Computed values

ordered GaSe0.5S0.5, two-dimensional crystal by DFT (PBE) => ionization energy 6.01 eV
lanthanum hexaboride (LaB6) [Pm-3m], Al_{B}, dopant: Al, 4.17% by DFT (PBEsol) => lattice parameter a 4.206 Å, mean dopant–neighbour distance over the 5 closest atoms 2.000 Å, relative change in volume per atom 5.675 %
Ti2AlN [P6_3/mmc], N_{Al}^0, supercell size: 32 atoms by DFT (PBEsol) => electronic DOS in a window of about ±0.4 eV centered on the Fermi energy 0.499 states/eV per atom
WC-type tantalum monocarbide by DFT (PBEsol) => E_f -0.27 eV per atom [observed: TaC (Fm-3m): formation enthalpy -144.1 kJ/mol, or -0.7467 eV/atom (compiled thermochemical value)]
Mg2ZnCuO4 [Pm] by HSEsol => net spin moment 0.12 μB/atom
Al2NP [R-3m], Se_{P}, on 1 of 7 sublattice sites by DFT (PBE) => ΔE_sub 0.36 eV
corundum-type indium sesquioxide, (0001) facet, 4.8-Å-thick slab by DFT (PBEsol) => avg. NN distance rNN 2.024 Å, z_max − z_min of the slab's atomic positions 3.118 Å, shortest interatomic distance d_min 1.991 Å
MgLaHg2 [Fm-3m], (110) facet, 5.3-Å-thick slab by DFT (PBE) => avg. NN distance rNN 3.167 Å, z_max − z_min of the slab's atomic positions 3.247 Å, shortest interatomic distance d_min 3.133 Å